Simulation summary

Calculations on hexagonal SiGe2C (space group #187) with PET-OMAD-S (machine-learned potential) yield a volume of 15 Å³ per atom.

Experiment gives SnSSe (alloy, P-3m1) a band gap of 1.59 eV (nanostructure, diffuse reflectance). Calculations on orthorhombic SnSSe (space group #24) with LDA yield a computed energy gap of 1.1 eV.

Calculations on tetragonal CaSn3Se2S2 (space group #123) with PBEsol yield a length of lattice vector a of 5.833 angstrom, a unit-cell parameter c of 5.838 angstrom, a density of 5.168 g/cc and a mean nearest-neighbor separation of 2.917 angstrom.

With PBEsol, we obtain for a 2D slab of Bi5SbS9 (biaxially strained in plane by +2%) an ionization potential of 6.2 eV.

With PBEsol, we obtain for Si3C2Ge (space group P3m1) (at 2 GPa) a length of lattice vector a of 3.189 angstrom, a unit-cell parameter c of 8.728 angstrom, a density of 3.909 g/cc and a mean nearest-neighbor separation of 1.970 angstrom.

Calculations on tetragonal BiAlO3 (space group #99) with PBE+D3(BJ) yield a computed energy gap of 2.0 eV.

Calculations on monoclinic ordered Sn0.2Ge0.8Te (space group #8) with PBE yield a volume of 29 Å³ per atom.

Experimentally, TiO2 (phase not stated) has a formation enthalpy of -939.7 kJ/mol (298.15 K). Calculations on orthorhombic TiO2 (space group #62) with r2SCAN (remark: doubtful: it includes the strain energy of another functional's geometry) yield a formation energy from the elements of -3.2 eV/atom.

With rev-vdW-DF2, we obtain for monoclinic MnGe3SSe3 (space group #6) a formation energy from the elements of -0.3 eV/atom.

Calculations on Bi2FeScO6 (space group R3) with LDA+U yield a magnetic moment of 0.5 μB per atom.

With vdW-DF, we obtain for ZrSnS2Se2 (space group P-3m1) a computed energy gap of 0.3 eV.

Calculations on monoclinic LiAgCO3 (space group #6) with MACE-MPA-0 (machine-learned potential) yield a bulk modulus B of 34 GPa.

With PBE, we obtain for rhombohedral SrNb3O6 (space group #160) an average DOS within approximately ±0.2 eV of the Fermi level of 0.441 states/eV per atom.

Calculations on A15 Mo3Ga (space group Pm-3n) (at 1.5 GPa) with PBEsol yield an average DOS within approximately ±0.2 eV of the Fermi level of 0.443 states/eV per atom.

With PBEsol, we obtain for tetragonal HfZr2CN2 (space group #107) (remark: doubtful: it includes the strain energy of another functional's geometry) a formation energy from the elements of -1.7 eV/atom.

Calculations on orthorhombic HfSn2SiO8 (space group #65) (biaxial ε∥ = +3%, (001) plane) with PBE yield a CBM effective mass of 0.26 m0.